Computed values

## YZr2Al (P4/mmm)
GGA-PBEsol results
enthalpy of formation: -0.20 eV/atom

## KCoTe2 (R3m)
r2SCAN+rVV10 results
calculated E_g: 0.36 eV

## Mg2ZrO4 (Imma)
r2SCAN+D3(BJ)-ATM results
CBM effective mass: 1.20 mₑ

## AlZnTa2 (Amm2, no. 38), +3% (001) biaxial strain, out-of-plane dimension fixed
GGA-PBEsol results
remark: without LO-TO splitting
highest Γ-point phonon frequency: 345 cm-1

## PbSn2Ir3 (R32, no. 155)
N12 results
enthalpy of formation: -0.05 eV/atom

## HgZnSe2 (Cm, no. 8)
GGA-PBEsol results
enthalpy of formation: -0.43 eV/atom

## Hf2Nb2NiPd (P4mm)
HISS results
electronic DOS in a window of about ±0.4 eV centered on the Fermi energy: 0.610 states/eV per atom

## ZrCrAs2 (P-3m1, no. 164)
GGA-PBEsol results
magnetization M: 0.00 Bohr magnetons per atom

## NiLi (R-3m, no. 166), fixed MgNi cell
GGA-PBEsol results
calculated E_g: 0.00 eV

## Mo3W2Ta (P4/mmm, no. 123)
r²SCAN results
electronic DOS in a window of about ±0.2 eV centered on the Fermi energy: 0.469 states/eV per atom
Drude plasma energy ħω_p averaged over directions: 6.998 eV
in-plane Drude plasma frequency: 7.080 eV
ħω_p,c: 6.831 eV
direction-averaged resistivity scaling figure of merit (ρ_0λ): 8.611 10⁻¹⁶ Ω m²
ρλ figure of merit for basal-plane transport: 8.573 10⁻¹⁶ Ω m²

## CuPtLa2Ge2 (P-6m2, no. 187)
HISS+SOC results
calculated E_g: 0.00 eV

## ScMnPt2 (I4/mmm), on the lattice of TiMnPt2
GGA-PBEsol results
calculated E_g: 0.00 eV

## Zn3CdSe3Te (P3m1, no. 156), +0.75% [11-20] uniaxial strain
GGA-PBEsol results
min. optical phonon freq. at Γ (imag. as negative): 26.71 cm-1

## In5AlN3P3 (P3m1), +3.6% shear strain between [0001] and [1-100]
r2SCAN+SOC results
calculated E_g: 0.00 eV

## K2CdThTeS3 (Pm)
r²SCAN results
static dielectric constant: 11.9

## LaAuZn (P-6m2)
HSE06 results
electronic DOS in a window of about ±0.2 eV centered on the Fermi energy: 0.506 states/eV per atom
mean magnitude of the group velocity on the Fermi surface: 5.600 10⁵ m/s

## BiNiY (P63/mmc, no. 194)
GGA-PBEsol results
remark: without LO-TO splitting
highest Γ-point phonon frequency: 213 cm-1

## ZnLiCsF6 (P312, no. 149)
LDA results
remark: doubtful: it relaxed to a cell whose proportions differ from the given one's by over 8%
electronic DOS in a window of about ±0.2 eV centered on the Fermi energy: 0.980 states/eV per atom

## CrFe2Rh (I4/mmm)
GGA-PBEsol results
remark: doubtful
C12: 77.93 GPa
C13: 84.05 GPa
C33: 256.5 GPa
C44: 149.7 GPa
maximum site-projected spin moment: 2.120 Bohr magnetons
Poisson's ratio ν_H in the Hill approximation: 0.157

## half-Heusler CoMnTe, -1.5% [111] uniaxial strain
GGA-PBEsol results
min. optical phonon freq. at Γ (imag. as negative): 186.9 cm-1

## Ni4PtMn (Cmmm, no. 65), +1.5% [100] uniaxial strain
GGA-PBEsol results
remark: without LO-TO splitting
highest Γ-point phonon frequency: 268 cm-1

## cadmium gallate (Fd-3m, no. 227), fixed ZnGa2O4 cell
HSE06 results
min. optical phonon freq. at Γ (imag. as negative): 138.3 cm-1

## Ag2CdSiTe4 (I-42m)
HSE06 results
calculated minimum direct band gap: 1.077 eV

## Cu2IrHf (P4/mmm, no. 123)
r²SCAN results
mean atomic volume: 14.5 Å^3/atom

## Al2Co3Ti (P4/mmm, no. 123)
GGA-PBEsol results
mass density: 6.554 g/cm3
mean NN distance: 2.471 Å
a-axis lattice constant: 2.897 Å
lattice constant c: 8.413 Å
mean bond length between the Co site and its 8 nearest neighbours: 2.482 Å

## Nb3B4 (Immm, no. 71)
r²SCAN results
mass density: 7.304 g/cm3
mean NN distance: 2.071 Å
a-axis lattice constant: 3.145 Å
cell parameter along the b axis: 3.303 Å
lattice constant c: 14.09 Å
average distance from the Nb site to the atoms in its nearest-neighbour shell: 2.439 Å
measured: density 7.3 g/cm³, a = 3.137, b = 3.305, c = 14.82 Å (diffraction, on the paper's own axes)

## InSnRbCl6 (P312, no. 149)
r²SCAN results
mean atomic volume: 33.9 Å^3/atom

## SrTaN2 (R-3m)
HSEsol+SOC results
calculated E_g: 0.00 eV

## PbZnAg2Se4 (I-4, no. 82)
GGA-PBEsol results
mean atomic volume: 26.4 Å^3/atom

## Mg3Cd3S4Se2 (P4mm)
r2SCAN+SOC results
remark: doubtful: it includes the strain energy of another functional's geometry
enthalpy of formation: -1.13 eV/atom

## AgScBa2O4 (P4/mmm, no. 123)
vdW-DF3-opt1 results
min. optical phonon freq. at Γ (imag. as negative): 81.53 cm-1

## Ti2FeSn3 (Cmmm)
GGA-PBEsol results
remark: not the ground state
mean atomic volume: 20.2 Å^3/atom